Calculated properties

SrO<sub>3</sub> in Aea2, No. 41, on the lattice of CaO3 | HSE06+BSE | electron–hole binding energy of the lowest direct excitonic state 2.234 eV
AlGa<sub>3</sub>GeAs<sub>2</sub>Se in Cm, No. 8 | DFT-PBEsol | heat of formation -0.31 eV/atom
SrCaIr<sub>4</sub>Ge<sub>4</sub> in Cmmm, No. 65, +1.5% biaxial strain in the (001) plane | DFT-r2SCAN | lattice parameter along the a axis 5.999 angstrom | b 10.72 angstrom | cell parameter along the c axis 5.873 angstrom | ρ<sub>calc</sub> 10.44 g/cc | mean nearest-neighbor separation 2.620 angstrom | minimum first-shell coordination distance d<sub>min</sub> of Ge 2.463 angstrom
YInGe<sub>2</sub>O<sub>7</sub> in C2, No. 5 | HSE06+BSE | index of refraction at 589 nm (excitons included) 1.926
Ag<sub>4</sub>SnBi in F-43m, No. 216 | WC | mean density of states in a window of roughly ±0.2 eV centred on E<sub>F</sub> 0.378 states/eV per atom
MoFe<sub>2</sub>AlN in P4/mmm, No. 123 | mBEEF | mean density of states in a window of roughly ±0.2 eV centred on E<sub>F</sub> 0.447 states/eV per atom | spin polarisation of the electronic states near the Fermi level -73.87 % | largest on-site spin moment 2.161 μB
CoAlGe in P4/nmm, No. 129, -1% biaxial strain in the (110) plane | DFT-r2SCAN | lattice parameter along the a axis 3.918 angstrom | cell parameter along the c axis 5.426 angstrom | ρ<sub>calc</sub> 6.322 g/cc | mean nearest-neighbor separation 2.439 angstrom | minimum first-shell coordination distance d<sub>min</sub> of Al 2.456 angstrom | d<sub>max</sub> from Al to its first coordination shell 2.921 angstrom
InSe in Pnnm | TASK | calculated band gap 1.74 eV [experimental value: InSe (phase not stated): band gap = 1.3 eV (298 K, direct, bulk)]
VPtSSe<sub>3</sub> in Pm, No. 6 | DFT (LDA) | mean density of states in a window of roughly ±0.2 eV centred on E<sub>F</sub> 0.451 states/eV per atom | spin polarisation of the electronic states near the Fermi level 41.50 % | largest on-site spin moment 0.919 μB
In<sub>5</sub>GaS<sub>8</sub> in I-4, No. 82, +2% uniaxial strain along [110] | DFT-r2SCAN | mean density of states in a window of roughly ±0.4 eV centred on E<sub>F</sub> 0.252 states/eV per atom | strain energy per atom 2.088 meV atom⁻¹ | stress along the uniaxial loading direction (positive for tension) 1.354 GPa
stolzite (PbWO<sub>4</sub>), started as I41/a | DFT-r2SCAN | calculated smallest direct gap 3.783 eV [experimental value: band gap = 4.7 eV (thermoluminescence and photocurrent)]
Ge<sub>2</sub>SiC in Pmm2, No. 25, -1.5% biaxial strain in the (001) plane | DFT-PBEsol (remark: doubtful: the k-mesh, or the interpolation on it, may be too coarse) | atomic volume 15.5 Å³ per atom
Ga<sub>4</sub>AlInN<sub>4</sub>SbP in Cm, No. 8 | DFT-HSE06 | mean density of states in a window of roughly ±0.4 eV centred on E<sub>F</sub> 0.165 states/eV per atom | maximum phonon frequency at Γ (simulation cell) 661.1 1/cm
Ca4AsP11 in P1, -2% biaxial strain in the (100) plane | DFT-HSE06 | calculated band gap 1.77 eV
Sr2AgAu4Sb3 in P-4m2, on the lattice of Ba2AgAu4Sb3 | MN15-L | mean density of states in a window of roughly ±0.2 eV centred on E<sub>F</sub> 0.279 states/eV per atom
Mo3WO12 in P1 | AM05+U | calculated smallest direct gap 1.984 eV
GaPSe4 in P-42c, at 0.5 GPa | HSEsol+SOC | calculated band gap 2.31 eV
KTlCu<sub>2</sub>Br<sub>2</sub>Cl<sub>2</sub> in C2, No. 5 | DFT-HSE06 | calculated band gap 3.92 eV
Mg<sub>4</sub>Se<sub>7</sub>O in R3, No. 146 | DFT-PBEsol (remark: doubtful) | ε<sub>s</sub> 13.9
SnGeC<sub>6</sub> in P3m1, No. 156 | PET-MAD-S 1.6 (machine-learned potential) | heat of formation 1.27 eV/atom
Sr<sub>2</sub>HfO<sub>4</sub> in Pbam, No. 55 | DFT-r2SCAN | lowest q = 0 optical phonon frequency ν<sub>opt</sub> (minus sign if imaginary) 59.57 1/cm | average lattice thermal conductivity at 300 K 7.094 W m⁻¹ K⁻¹ | average lattice thermal conductivity of the isotopically pure crystal at 300 K 7.114 W m⁻¹ K⁻¹
Hf2TiSiO8 in I-4m2 | DFT-r2SCAN | atomic volume 11.4 Å³ per atom
ScInN<sub>2</sub> in R-3m, No. 166, +1.6% biaxial strain in the (0001) plane | PET-OMAD-S (machine-learned potential) | atomic volume 12.1 Å³ per atom
CaAl<sub>2</sub>Te<sub>2</sub>Se<sub>2</sub> in Pnc2, No. 30, on the lattice of SrAl2Te2Se2 | DFT-r2SCAN | mean nearest-neighbor separation 2.588 angstrom | average Ca-site bond length (8 nearest neighbors) 3.422 angstrom
Zr<sub>2</sub>MoAu in Fm-3m, No. 225 | HISS | lowest q = 0 optical phonon frequency ν<sub>opt</sub> (minus sign if imaginary) 132.9 1/cm
B2 CoGa in Pm-3m, +1% biaxial strain in the (111) plane | WC | mean density of states in a window of roughly ±0.2 eV centred on E<sub>F</sub> 0.727 states/eV per atom | mean Fermi velocity ⟨v<sub>F</sub>⟩ 2.607 10⁵ m/s
HfNi4Au in F-43m | OFR2 | atomic volume 12.6 Å³ per atom
Zn2Ge2P3Sb in C2 | HISS+SOC | calculated band gap 1.70 eV
W3Rh in Pm-3n | DFT-HSE06 | mean density of states in a window of roughly ±0.2 eV centred on E<sub>F</sub> 0.747 states/eV per atom | G<sub>Hill</sub> 140.7 GPa | Hill-averaged Young's modulus 368.1 GPa | stiffness matrix element C11 644.6 GPa | stiffness matrix element C12 157.6 GPa | stiffness matrix element C44 95.80 GPa
Y<sub>6</sub>AlGaN<sub>2</sub> in Fm-3m, No. 225 | DFT-r2SCAN | ρ<sub>calc</sub> 5.089 g/cc | mean nearest-neighbor separation 2.573 angstrom | lattice parameter along the a axis 9.506 angstrom | mean interatomic distance between gallium and its 12 nearest neighbouring atoms 3.361 angstrom | mean interatomic distance between aluminum and its 12 nearest neighbouring atoms 3.361 angstrom
LaTaTe<sub>4</sub> in Cmc2<sub>1</sub>, No. 36 | MACE-MPA-0 (machine-learned potential) | atomic volume 32.3 Å³ per atom
SnPtS<sub>3</sub>Se in C2/m, No. 12 | DFT-PBEsol | atomic volume 22.6 Å³ per atom